First-principles data

Task: estimate the r2SCAN meta-GGA result for Ca₂IrRhZn₄ (space group Amm2, No. 38).
Answer: mean atomic volume 18.9 A^3/atom

Task: estimate the HSE06 hybrid DFT result for Cr₂SnC (space group R3m, No. 160).
Answer: average DOS within approximately ±0.2 eV of the Fermi level 0.239 states/eV per atom, spin polarization around the Fermi energy 24.39 % and highest spin moment of any atom 3.105 μ_B

Q: What does r2SCAN+rVV10 give for TiSn₂S₄Se₂ (space group C2/m, No. 12)?
A: The calculated band-gap energy is 0.26 eV.

Task: estimate the r2SCAN+D3(BJ) result for C₅H₈BrIN₂OS (space group P1̄, No. 2).
Answer: mean atomic volume 13.0 A^3/atom
Experimentally, it has a volume of 13.41 Å³/atom (294 K, diffraction).

Task: estimate the PET-OMat-S (machine-learned potential) result for La2Pd3Au4 (space group Fmmm) (-3% biaxial strain in the (100) plane).
Answer: mean atomic volume 19.7 A^3/atom

Q: What does DFT (PBEsol) give for monoclinic Cu2SiS3 (space group Cc)?
A: The mean atomic volume is 17.1 A^3/atom.

Q: What does mBEEF give for RbCd₄P₂As (space group R3̄m, No. 166) (remark: doubtful: the gap is so narrow that the bands may be inverted)?
A: The electron band mass is 0.03 m0.

Q: What does DFT (PBEsol) give for NbRhCo₄ (space group F4̄3m, No. 216) (parallel (FM) spin order)?
A: The mean atomic volume is 11.9 A^3/atom.

Task: estimate the DFT-LDA result for ZnGa₂S₂TeSe (space group P1, No. 1).
Answer: photon energy at which the absorption coefficient reaches 10 μm⁻¹ 2.270 eV, optical reflectivity at a wavelength of 589 nm 30.94 %, optical constant n at 589 nm 3.484, extinction coefficient at 589 nm 0.267, optical constant n at 193 nm 1.822 and extinction coefficient at 193 nm 2.201

Q: What does PBEsol+DMFT give for Hf₈Ru₃Pd (space group P4/mmm, No. 123)?
A: The highest long-lived on-site d-electron moment in the paramagnetic (PM) phase is 0.091 μ_B, the largest instantaneous d-shell magnetic moment is 1.458 μ_B and the quasiparticle mass enhancement factor m*/m_b is 1.032.

Task: estimate the DFT (PBEsol) result for CrRu₂Pt₆ (space group C2/m, No. 12) (remark: not the ground state; without LO-TO splitting).
Answer: highest phonon wavenumber at q = 0 (without LO–TO splitting) 235 cm-1

Q: What does r2SCAN meta-GGA give for Nb3Si (space group I-4)?
A: The mean atomic volume is 17.0 A^3/atom.
In experiments on Nb3Si (Pm-3m), the volume is 18.79 Å³/atom (diffraction).